Computed values

[HSE06] Ni7Ra7LiKC16 (Pm): calculated Eg^dir = 0.79 eV
[r2SCAN] Nb3Ca2KO10 (P2_1): calculated Eg^dir = 2.64 eV [measured: Nb3Ca2KO10 (P21/m): optical gap = 3.5 eV (at an unstated temperature)]
[r2SCAN] HfScLi2N3 (P2_1/m): calculated Eg^dir = 1.82 eV
[r2SCANh] Bi12In19IrO48 (P-1): calculated Eg^dir = 2.34 eV, calculated band gap including spin-orbit coupling = 2.04 eV, ρ_calc = 7.99 g/cm³, decomposition energy (negative if stable) = 100 meV/atom